With M05-2X, we obtain for monoclinic Mg₂Cd₅Se₂Te₅ (Cm) a computed widest gap near the Fermi level of 3.616 eV and a computed gap between filled and empty levels of 3.616 eV. Calculations on monoclinic SnGeSe₄ (Pc) with HSE06 yield a computed widest gap near the Fermi level of 2.465 eV and a computed gap between filled and empty levels of 2.465 eV. Calculations on chalcopyrite MgSiAs2 (I-42d) with r²SCAN+SOC yield a computed widest gap near the Fermi level of 1.483 eV and a computed gap between filled and empty levels of 1.483 eV. In the lab, it shows a band gap of 1.83 eV. Calculations on a substitutional Cl impurity at the S site in orthorhombic CuAlSSe (I2₁2₁2₁) (1 out of 8) with HSE06 yield a computed widest gap near the Fermi level of 2.479 eV and a computed gap between filled and empty levels of 0.000 eV.